DFT results

cubic Ca3 N1 Sb1 (space group Pm-3m, #221) / HSE03 / calculated smallest valence-to-conduction band gap at the same k-point: 0.924 eV
orthorhombic NbMoN₂ (niobium molybdenum nitride) (space group Imm2, #44) / r2SCAN / density of states N(E) averaged over approximately EF ± 0.2 eV: 0.359 states/eV per atom / mean Fermi velocity ⟨vF⟩: 4.894 10⁵ m/s / Hill shear modulus: 211.9 GPa / Hill-averaged Young's modulus: 528.8 GPa / isotropically averaged Drude plasma energy: 4.838 eV / ρ × λ (directional average): 10.99 10⁻¹⁶ Ω m²
tetragonal BaIn₄ intermetallic (space group I4/mmm, #139) / RPBE / density of states N(E) averaged over approximately EF ± 0.2 eV: 0.314 states/eV per atom
tetragonal Mn₂B (dimanganese boride) (space group I4/mcm, #140) / LDA / calculated electronic band gap: 0.00 eV; vs lab value: Mn2B (phase not stated): band gap 0 eV (a metal, no gap)
trigonal YAlN₂ (yttrium aluminum nitride) (space group P3m1, #156), -2% biaxial strain in the (0001) plane / PBEsol on HSE06 bands + SOC / mean mobility of electrons over crystal directions at 300 K: 353.0 cm²/Vs / mean electron mobility in the plane of strain at 300 K: 370.9 cm²/Vs / μe,⊥(300 K) along the strain-plane normal: 317.3 cm²/Vs / hole mobility at 300 K averaged over x, y and z: 23.90 cm²/Vs / 300 K average hole mobility in the plane of the applied strain: 27.07 cm²/Vs / μh (300 K, perpendicular to the strained plane): 17.56 cm²/Vs
B4PN3 (space group P-43m) / LDA / directionally averaged hole effective mass (harmonic mean): 0.420 m_e / formation energy referenced to the F-43m phases of BP and BN: 487.7 meV/atom
rock-salt ScAs (space group Fm-3m) / PBE / density of states N(E) averaged over approximately EF ± 0.2 eV: 0.136 states/eV per atom
tetragonal RhCuAg₂ intermetallic (space group P4/mmm, #123) / LDA (remark: doubtful: it includes the strain energy of another functional's geometry) / heat of formation: 0.22 eV atom⁻¹
fcc Ir (space group Fm-3m), +3.6% shear strain between [001] and [110] / MEAM (force field) / strain energy Es: 15.44 meV/atom / tangential stress: 9.714 GPa
TiTaSi2 (space group R-3m) / PBEsol / density: 7.283 g/cm³ / average distance from each atom to its closest neighbor: 2.522 Å / lattice parameter a: 3.567 Å / lattice parameter c: 17.69 Å / mean bond length between the Si site and its 6 nearest neighbours: 2.533 Å
K4BrF3 (space group Pm-3m) / PBEsol / density: 2.485 g/cm³ / average distance from each atom to its closest neighbor: 2.904 Å / lattice parameter a: 5.808 Å / mean interatomic distance between fluorine and its 6 nearest neighbouring atoms: 2.904 Å / mean interatomic distance between bromine and its 6 nearest neighbouring atoms: 2.904 Å
NaSnN (space group P63mc) / PBEsol / density: 4.975 g/cm³ / average distance from each atom to its closest neighbor: 2.295 Å / lattice parameter a: 3.321 Å / lattice parameter c: 10.88 Å / mean bond length between the N site and its 3 nearest neighbours: 2.199 Å; vs lab value: a = 3.331, c = 10.892 Å (220 K, diffraction)
hexagonal Si1 Sn1 (space group P-6m2, #187) / r2SCAN / volume: 27.1 Å^3/atom
Na3As (space group P63/mmc) / PBEsol / volume: 24.7 Å^3/atom; vs lab value: volume 25.17 Å³/atom (diffraction)
cubic GaIn₂ intermetallic (space group Fm-3m, #225) / PBE / heat of formation: 0.03 eV atom⁻¹
cubic ScPt₂Ga intermetallic (space group Fm-3m, #225) / r2SCAN / density: 12.98 g/cm³ / average distance from each atom to its closest neighbor: 2.758 Å / lattice parameter a: 6.370 Å / mean bond length between the Ga site and its 8 nearest neighbours: 2.758 Å
NaCu2 (space group P6/mmm) / r2SCAN / elastic-constant Debye temperature TD: 235.3 K
cubic Cu₃Sn intermetallic (space group Fm-3m, #225), on the lattice of Cu3Al / LDA / density of states N(E) averaged over approximately EF ± 0.2 eV: 0.185 states/eV per atom / mean Fermi velocity ⟨vF⟩: 13.38 10⁵ m/s
trigonal PdTe₂ (palladium ditelluride) (space group P-3m1, #164), -1.5% uniaxial strain along [11-20] / PBEsol / volume: 23.8 Å^3/atom; vs lab value: unstrained PdTe2 (P-3m1): volume 23.90 Å³/atom (113 K, diffraction)
Ca3Ga3SnGe2H3 (space group R3) / PBE / heat of formation: -0.41 eV atom⁻¹
CsCl-type BePd / PET-OMAD-S (machine-learned potential) / volume: 11.0 Å^3/atom; vs lab value: volume 11.13 Å³/atom (diffraction)
B2 MgLa (space group Pm-3m), -1% uniaxial strain along [001] / LDA (remark: without LO-TO splitting) / highest phonon wavenumber at q = 0 (without LO–TO splitting): 209 cm-1
cubic cesium silver antimony bromide / GLLB-SC / calculated electronic band gap: 1.65 eV; vs lab value: band gap 1.64 eV (double perovskite, indirect)
NbZr2CN2 (space group P3m1) / PBEsol / heat of formation: -1.45 eV atom⁻¹